1. Pd₇Co (Fm3̄m, No. 225): AM05 (remark: doubtful) magnetic moment per atom 0.00 μ_B/atom
2. BiNaSeTe (R3m, No. 160): DFT-LDA E_form -0.62 eV per atom
3. V2FeW (P4/mmm): PBEsol+SOC (remark: doubtful: it includes the strain energy of another functional's geometry) alloy formation enthalpy from the Pm3̄m parent compounds VW and VFe -2.763 meV per atom
4. AlTaZrC (P6̄m2, No. 187): r²SCAN electronic DOS in a window of about ±0.2 eV centered on the Fermi energy 0.377 states/eV per atom, energy relative to the P63mc phase 9.52 meV per atom
5. Al₂Ga₂AsP₂Sb (Cmm2, No. 35): r²SCAN average volume per atom 23.0 Å³/atom
6. SnCa₆O₈ (Fm3̄m, No. 225), at 1.5 GPa: DFT-LDA average volume per atom 13.6 Å³/atom
7. HgZnNi₂Pt₈ (I4/mmm, No. 139): r²SCAN magnetic moment per atom 0.29 μ_B/atom
8. GaIr₃YGd (R3m, No. 160): r²SCAN average volume per atom 17.9 Å³/atom
9. BaLi₂Se₂ (P3̄m1, No. 164), on the lattice of Li2BaS2: r²SCAN theoretical band gap 2.81 eV
10. Ga2PSb (R3m): MACE-MPA-0+D3(BJ) (machine-learned potential) frequency of the lowest Γ-point optical mode (negative values denote imaginary frequencies) 37.85 cm⁻¹
11. KNaC2 (Pmmn): GGA-PBEsol average volume per atom 19.6 Å³/atom
12. LuBi₂O₄F (C2/m, No. 12): SevenNet-l3i5 (machine-learned potential) (remark: without LO-TO splitting) highest Γ-point phonon frequency 517 cm⁻¹
13. Cd₄MgS₂Se₃ (Imm2, No. 44), -1.5% biaxial strain in the (001) plane: GGA-PBEsol (remark: doubtful) low-frequency dielectric constant 9.8
14. Tl₃NaBr₄ (Cmmm, No. 65), +1% uniaxial strain along [010]: GGA-PBEsol frequency of the lowest Γ-point optical mode (negative values denote imaginary frequencies) 22.95 cm⁻¹, average ε∞ 4.751, long-wavelength index of refraction (isotropic average) 2.180
15. Ga₂ZnGeN₄ (I4̄2m, No. 121), +4.5% biaxial strain in the (001) plane: r²SCAN average volume per atom 11.8 Å³/atom
16. Ruddlesden-Popper TiSr₂O₄, +0.5% biaxial strain in the (110) plane: r²SCAN frequency of the lowest Γ-point optical mode (negative values denote imaginary frequencies) 113.5 cm⁻¹, mean κ_lat (T = 300 K) 6.163 W m⁻¹ K⁻¹, phonon thermal conductivity perpendicular to the c-axis at 300 K 6.799 W m⁻¹ K⁻¹, phonon thermal conductivity along the c-axis at 300 K 4.891 W m⁻¹ K⁻¹, directionally averaged lattice thermal conductivity at 300 K without isotope scattering 6.186 W m⁻¹ K⁻¹ [experiment: TiSr2O4 (I4/mmm): thermal conductivity 2.9 W/(m K) (film, 200 nm, along c, 295 K, time-domain thermoreflectance)]
17. Y2PdN2 (I4/mmm): GGA-PBEsol second-order elastic constant C33 351.0 GPa, second-order elastic constant C44 58.13 GPa, Hill-averaged Poisson ratio 0.261, polycrystalline longitudinal elastic wave velocity vl 6.229 km/s, polycrystalline transverse sound velocity 3.543 km/s, θD from elastic constants 478.7 K
18. AlGaB₃N₅ (R3m, No. 160), at 5 GPa: PET-MAD-S 1.6 (machine-learned potential) average volume per atom 7.7 Å³/atom
19. B2 RuV, +1% biaxial strain in the (110) plane: GGA-PBEsol electronic DOS in a window of about ±0.2 eV centered on the Fermi energy 1.628 states/eV per atom, Fermi velocity averaged over the Fermi surface 2.977 10⁵ m/s, strain energy Es 3.302 meV per atom, average in-plane normal stress (+ tensile, − compressive) 3.900 GPa
20. BaSr3Cl4I4 (I4mm), on the lattice of BaSr3Cl4Br4: r²SCAN low-frequency dielectric constant 6.9
21. MgSbO2F (P21/m): rVV10 average volume per atom 13.9 Å³/atom
22. Al₃GaN₃Sb (Amm2, No. 38): OFR2 electronic DOS in a window of about ±0.2 eV centered on the Fermi energy 0.144 states/eV per atom
23. ordered Zr₀.₅Ti₀.₅V₂ (F4̄3m, No. 216): HSE electronic DOS in a window of about ±0.2 eV centered on the Fermi energy 1.677 states/eV per atom
24. RuPt (P4/mmm), +5.4% shear strain between [100] and [001]: vdW-DF3-opt2 (remark: without LO-TO splitting) highest Γ-point phonon frequency 225 cm⁻¹
25. HfTaNi4Si4 (Cmmm), at 10 GPa: GGA-PBEsol theoretical band gap 0.00 eV
26. hexagonal-diamond Ge (P63/mmc), +2% uniaxial strain along [1-100]: r²SCAN strain energy Es 3.814 meV per atom, σ_uniaxial (tensile > 0) 2.682 GPa
27. ZnC₄H₄S₄ (C2, No. 5): GGA-PBEsol theoretical band gap 2.20 eV
28. GaIn₄P₄Sb (R3m, No. 160): SevenNet-l3i5 (machine-learned potential) VRH shear modulus G 27.81 GPa, E_VRH 71.44 GPa, second-order elastic constant C11 94.83 GPa, second-order elastic constant C12 35.87 GPa, second-order elastic constant C13 32.37 GPa, second-order elastic constant C33 106.7 GPa
29. ordered AlAs₀.₇₅Sb₀.₂₅ (Pmm2, No. 25), at 3 GPa: GGA-PBEsol frequency of the lowest Γ-point optical mode (negative values denote imaginary frequencies) 59.39 cm⁻¹, mean κ_lat (T = 300 K) 32.74 W m⁻¹ K⁻¹, directionally averaged lattice thermal conductivity at 300 K without isotope scattering 33.07 W m⁻¹ K⁻¹
30. InPtZr (F4̄3m, No. 216): r²SCAN theoretical band gap 0.00 eV
31. CuHfSc₂ (P4/mmm, No. 123), -1% uniaxial strain along [001]: MACE-MPA-0 (machine-learned potential) frequency of the lowest Γ-point optical mode (negative values denote imaginary frequencies) 98.43 cm⁻¹
32. Ga₃ZrHf₂ (Cmmm, No. 65): GGA-PBEsol theoretical band gap 0.00 eV